Task: estimate the PBEsol result for SiMo4Ge7 in Pm (+1% biaxial strain in the (001) plane, other dimensions held).
Answer: density of states within about 0.4 eV of the Fermi level 0.143 states/eV per atom, energy relative to the unstrained cell 3.504 meV/atom and mean in-plane stress, positive in tension 3.979 GPa

Task: estimate the r2SCAN result for TaNb4N5 in C2/m (pressurized to 10 GPa).
Answer: density of states within about 0.2 eV of the Fermi level 0.340 states/eV per atom

Task: estimate the HSE06 result for In3Cu5O4 in Pm (at 1.5 GPa) (remark: doubtful: the step to a band edge, which was taken from another method's bands, may not hold here).
Answer: calculated band gap 0.6 eV

Task: estimate the PBE result for wurtzite AlP in P63mc.
Answer: density 2.307 g/cm³, mean distance to the nearest neighbour 2.381 Å, lattice constant a 3.886 Å, lattice constant c 6.380 Å and mean distance from the Al site to its 4 nearest neighbours 2.384 Å
In experiments on AlP (F-43m), the density is 2.424 g/cm³.

Task: estimate the PET-OMAD-S (machine-learned potential) result for Ge3Si2 in R3m ((0001)-plane biaxial strain: -2.4%).
Answer: volume 21 Å³/atom

Q: What does PET-MAD-S 1.6 (machine-learned potential) give for LiBaGaF6 in P312?
A: The shear modulus (Hill average) is 22.19 GPa, the Young's modulus (Hill average) is 58.58 GPa, the elastic constant C11 is 82.93 GPa, the elastic constant C12 is 36.21 GPa, the elastic constant C13 is 39.94 GPa and the elastic constant C33 is 90.23 GPa.

Q: What does PET-MAD-S 1.6 (machine-learned potential) give for cubic double perovskite strontium magnesium tungstate ((001)-plane biaxial strain: +1.2%)?
A: The energy relative to the unstrained cell is 2.983 meV/atom and the mean in-plane stress, positive in tension is 3.195 GPa.

Task: estimate the r2SCAN result for CsLuTi2O6 in Amm2 (pressurized to 6 GPa).
Answer: volume 12 Å³/atom

Task: estimate the MACE-MPA-0 (machine-learned potential) result for Zn2SnSiO6 in R3 ((0001)-plane biaxial strain: +1.2%).
Answer: energy relative to the unstrained cell 3.532 meV/atom and mean in-plane stress, positive in tension 4.370 GPa

Q: What does r2SCAN give for MnVAs2 in P-3m1?
A: The magnetic moment is 1.2 μB/atom.

Task: estimate the PET-OMat-S (machine-learned potential) result for NaCl-type potassium bromide.
Answer: volume 38 Å³/atom
In the lab, it shows a volume of 35.94 Å³/atom (diffraction).

Q: What does PBE give for HZO in I41/a?
A: The formation energy is -3.5 eV/atom.